DFT results

With DFT-HSE06, we obtain for ZrGeTe4 in Cmc21 (geometry optimized at the r²SCAN+rVV10 level) a calculated band gap of 0.74 eV. Experiment gives it a band gap of 0.5 eV (photoresponse onset).
With G0W0 from HSE06, we obtain for Ba2SmInSe5 in Cmc21 (on the r2SCAN+rVV10 structure) (remark: 4f levels left out) a calculated band gap of 2.60 eV.
With PBE0, we obtain for cristobalite-type BPO4 in I-4 a calculated band gap of 10.25 eV.
With DD-r²SCANH, we obtain for Pb7Bi4Se13 in C2/m (on the r2SCAN+rVV10 structure) (remark: without spin–orbit coupling, which may invert its bands) a calculated band gap of 1.02 eV. In the lab, Pb7Bi4Se13 (C2/m) shows a band gap of 0.29 eV (monoclinic).
Calculations on ferroelectric Sn2P2S6 (using the r²SCAN-relaxed structure) with G0W0 from r²SCAN yield a calculated band gap of 3.28 eV.
With SCAN, we obtain for Ag2CrO4 in Pnma a calculated band gap of 1.44 eV. Experimentally, it has a band gap of 1.74 eV (orthorhombic, powder, UV-vis diffuse reflectance).
Calculations on CsCu2I3 in Cmcm with HSE06+D3 yield a calculated band gap of 3.33 eV.
Calculations on β-Nb3Br8 with DFT-PBEsol yield a calculated band gap of 0.07 eV. In experiments on Nb3Br8 (R-3m), the optical gap is 0.37 eV (layer-dimerized low-temperature phase, single crystal, FTIR transmission spectroscopy).